wurtzite MnO / PBE+U / max. atomic moment: 4.05 μ_B / net magnetization: 0.00 T / E(lowest non-FM order) − E(FM): -114 meV per magnetic atom; vs experimental value: MnO (Fm-3m): ordered moment = 4.79 μB (for Mn)
elpasolite Rb2NaAlF6 / DD-RSH-CAM with spin-orbit coupling / calculated band gap: 14.00 eV
Mn2VMoO6 [P1] / r2SCAN+U / net magnetic moment μ: 0.70 μB/atom
DyPd2Sb [P6_3/mmc] / DFT-PBE / heat of formation: -0.88 eV atom⁻¹
Fe5Al3 [I4/mmm] / DFT-r2SCAN / theoretical density: 5.96 g/cm^3 / energy above the convex hull of competing phases: 81 meV/atom / E_coh: 4.41 eV atom⁻¹ / N(E_F): 0.72 per eV per atom
BiF3 [Fm-3m], compare: structure / DFT-PBE / PBE band gap: 3.95 eV
TlBi2O4Br [P4/mmm] / DFT-HSE06 / calculated band gap: 2.28 eV
HgIn6Bi2 [R-3m] / DFT-r2SCAN / calculated band gap: 0.00 eV
KPdCrF6 [Pmmm] / r2SCAN+U / max. atomic moment: 2.45 μ_B / net magnetization: 0.00 T / E(lowest non-FM order) − E(FM): -83 meV per magnetic atom
Li6PdI8 [Fm-3m] / DFT-r2SCAN / heat of formation: -1.12 eV atom⁻¹
RbZn2(BO3)Br2 [R32] / DFT-HSE06 / calculated band gap: 5.37 eV; vs experimental value: optical gap = 5.79 eV (UV absorption edge)
Mn2CrTaO6 [R3] / PBE+U / max. atomic moment: 4.19 μ_B / net magnetization: 0.00 T / E(lowest non-FM order) − E(FM): -32 meV per magnetic atom
MnTe2 [R-3m] / r2SCAN+rVV10 / heat of formation: -0.36 eV atom⁻¹; vs experimental value: MnTe2 (Pa-3): formation enthalpy = -124.7 kJ/mol (powder, 298 K, EMF with liquid electrolyte)
TlCdVO4 [Cc] / DFT-PBEsol / volume per atom: 17.9 Å³/atom
La3Mn2As2F7 [C2/m] / r2SCAN+U / max. atomic moment: 4.34 μ_B / net magnetization: 0.00 T / E(lowest non-FM order) − E(FM): -215 meV per magnetic atom
Lu3Pt4 [R-3] / DFT-PBE / net magnetic moment μ: 0.00 μB/atom
ScZrAl4 [F-43m] / DFT-r2SCAN / theoretical density: 3.81 g/cm^3 / energy above the convex hull of competing phases: 1 meV/atom / E_coh: 4.58 eV atom⁻¹ / N(E_F): 0.33 per eV per atom
Li2CrMoO4 [Pmc2_1] / r2SCAN+rVV10 / theoretical density: 5.27 g/cm^3 / energy above the convex hull of competing phases: 134 meV/atom / E_coh: 5.21 eV atom⁻¹ / N(E_F): 0.05 per eV per atom
monoclinic wolframite-type CuWO4 [P2/c] / DFT-r2SCAN / volume per atom: 10.9 Å³/atom; vs experimental value: CuWO4 (P-1): volume = 11.02 Å³/atom (diffraction)
TaVI6 [P-31m] / DFT-HSE06 / calculated minimum direct energy gap: 0.80 eV
cristobalite-like BPO4 / AFQMC on cohesion (with the RPA's size correction) / AFQMC cohesive energy: 5.92 eV atom⁻¹ / correlation share of E_coh: 33 %
RbBe4As3 [P4/mmm] / DFT-r2SCAN / net magnetic moment μ: 0.00 μB/atom
Co4Be3P [P4/mmm] / PBEsol, harmonic / lowest Γ-point optical phonon frequency (PBEsol, negative if imaginary): 199 cm^-1 / highest zone-centre vibrational frequency in PBEsol neglecting LO–TO splitting: 545 cm^-1 / PBEsol frequency of the softest cell-doubling mode (negative values denote imaginary modes): 136 cm^-1 / PBEsol frequency of the most unstable phonon mode (negative, or 0 if no mode is unstable): 0 cm^-1 / upper edge of the PBEsol phonon spectrum: 552 cm^-1 / average phonon wavenumber in GGA-PBEsol: 351 cm^-1
ZnSO4 [P-43n] / DFT-r2SCAN / volume per atom: 18.8 Å³/atom; vs experimental value: ZnSO4 (Pnma): volume = 11.48 Å³/atom (diffraction)